{"formula": "corundum-type gallium sesquioxide", "experimental value": "Ga2O3 (C2/m): formation enthalpy = -1080 kJ/mol (298 K)", "xc": "RPBE", "remark": "doubtful: it includes the strain energy of another functional's geometry", "formation energy [eV per atom]": -1.59}
{"formula": "1:2 ordered perovskite barium magnesium niobium oxide", "case": "[0001] axis strained uniaxially by -2.4%", "xc": "PBE0@PBE", "theoretical smallest direct gap [eV]": 5.489}
{"formula": "TiCuRbN2", "sg": "P-4m2", "case": "[100] axis strained uniaxially by +3%", "xc": "HSE06", "theoretical smallest direct gap [eV]": 1.893}
{"formula": "Mo3In", "sg": "Fm-3m", "xc": "PBEsol", "formation energy [eV per atom]": 0.37}
{"formula": "Cd3STe2", "sg": "Cm", "case": "(001) plane strained biaxially by +1.2%", "xc": "PBE", "energy relative to the unstrained cell [meV/atom]": 1.753, "mean in-plane stress, positive in tension [GPa]": 0.799}
{"formula": "GeSi5N8", "sg": "R-3m", "case": "(0001) plane strained biaxially by +1.5%", "xc": "HSE06@PBE", "theoretical smallest direct gap [eV]": 3.515}
{"formula": "zinc tin trioxide", "sg": "R3c", "case": "uniaxial [0001] strain of +1.5%, laterally clamped", "xc": "rigid-ion Morse (force field)", "energy relative to the unstrained cell [meV/atom]": 2.333, "uniaxial stress, positive in tension [GPa]": 4.476}
{"formula": "Ti2SnCGe2", "sg": "P3m1", "xc": "rev-vdW-DF2", "volume [Å³ per atom]": 18.9}
{"formula": "InOCl", "sg": "Fddd", "xc": "SevenNet-0+D3(BJ) (machine-learned potential)", "formation energy [eV per atom]": -1.30}
{"formula": "Ga2In2SSe3", "sg": "P3m1", "xc": "r²SCAN", "hole mass (harmonic mean over directions) [m_e]": 0.261}
{"formula": "MnLaSi2", "sg": "Cmcm", "case": "(100) plane strained biaxially by +1.2%", "experimental value": "unstrained MnLaSi2 (Cmcm): volume = 18.86 Å³/atom (293 K, diffraction)", "xc": "PBE", "volume [Å³ per atom]": 18.8}
{"formula": "Li8SiGeO8", "sg": "Amm2", "xc": "PBE", "lattice constant a [Å]": 6.023, "lattice constant b [Å]": 7.736, "lattice constant c [Å]": 7.372, "density [g/cm³]": 2.748, "mean distance to the nearest neighbour [Å]": 1.823, "shortest distance from Ge to its first shell of neighbours [Å]": 1.780}
{"formula": "Cd3SSeTe", "sg": "P3m1", "xc": "revPBE", "remark": "doubtful: it includes the strain energy of another functional's geometry", "formation energy [eV per atom]": -0.53}
{"formula": "cobalt metal", "sg": "Im-3m", "experimental value": "saturation moment per atom = 1.41 μB (bcc)", "xc": "PBEsol", "net magnetic moment [μB per atom]": 1.69}
{"formula": "MgK6Te4", "sg": "P6_3mc", "xc": "HSE06@PBE", "theoretical band gap [eV]": 2.65}
{"formula": "Ga3InO6", "sg": "Cm", "xc": "GLLB-SC", "remark": "doubtful", "hole mass (harmonic mean over directions) [m_e]": 4.138}
{"formula": "TiSe2O6", "sg": "P2_1/c", "xc": "SevenNet-l3i5 (machine-learned potential)", "formation energy [eV per atom]": -1.52}
{"formula": "MgKAs", "sg": "P4/nmm", "case": "lattice parameters set to KMgSb values", "xc": "PET-OMat-S (machine-learned potential)", "remark": "without LO-TO splitting", "highest zone-center phonon frequency [cm⁻¹]": 257}
{"formula": "TaCrS4", "sg": "P-6m2", "case": "at a pressure of 1 GPa", "xc": "optB88-vdW", "theoretical band gap [eV]": 0.00}
{"formula": "2H-CuInO2", "sg": "P63/mmc", "case": "at 8 GPa", "xc": "HSE06", "theoretical smallest direct gap [eV]": 2.765}
{"formula": "TaNbRu2", "sg": "P4/mmm", "case": "+0.8% biaxial strain in the (001) plane", "xc": "PBEsol", "density of states within about 0.2 eV of the Fermi level [states/eV per atom]": 0.891, "mean Fermi velocity [10⁵ m/s]": 3.784, "mean in-plane stress, positive in tension [GPa]": 2.393}
{"formula": "NiPt2Fe", "sg": "P4/mmm", "case": "(110) plane strained biaxially by +2%", "xc": "PBEsol", "theoretical band gap [eV]": 0.00}
{"formula": "Ta2Ag2P3Cl3", "sg": "Amm2", "xc": "PBE", "formation energy [eV per atom]": -0.35}
{"formula": "CoFe8Mn3", "sg": "R32", "xc": "MEAM (force field)", "bulk modulus [GPa]": 170}
{"formula": "B27 titanium monosilicide", "case": "(001) plane strained biaxially by +2.4%", "xc": "r²SCAN", "longest distance from Ti to its first shell of neighbours [Å]": 2.771, "strain normal to the (001) plane [%]": -1.180}
{"formula": "Li5SbO5", "sg": "C2/m", "xc": "LDA", "remark": "without LO-TO splitting", "highest zone-center phonon frequency [cm⁻¹]": 679}
{"formula": "WMg", "sg": "Cmmm", "case": "(001) plane strained biaxially by +0.75%", "xc": "PET-OMAD-S (machine-learned potential)", "remark": "without LO-TO splitting", "highest zone-center phonon frequency [cm⁻¹]": 286}
{"formula": "HfSiC2", "sg": "P3m1", "case": "+0.75% shear strain between [1-100] and [0001]", "xc": "PBE", "remark": "doubtful", "mean electronic relative permittivity": 11.30, "long-wavelength refractive index (mean over directions)": 3.362}
{"formula": "AlRuLa2O6", "sg": "P4/mmm", "case": "at a pressure of 8 GPa", "xc": "LDA", "density of states within about 0.2 eV of the Fermi level [states/eV per atom]": 0.271}
{"formula": "AlGaN2", "sg": "P3m1", "case": "(11-20) plane strained biaxially by -1%", "xc": "SevenNet-0 (machine-learned potential)", "remark": "without LO-TO splitting", "highest zone-center phonon frequency [cm⁻¹]": 671}
{"formula": "BaLiP", "sg": "P-62m", "case": "(0001) plane strained biaxially by +2.4%", "xc": "PBEsol", "remark": "doubtful", "mean electronic relative permittivity": 9.130}
{"formula": "SnZrS4", "case": "nanosheet, +2% in-plane uniaxial strain perpendicular to the shortest lattice vector, other dimensions fixed", "xc": "PBE", "lowest optical phonon at the zone centre (negative if imaginary) [cm⁻¹]": 26.45}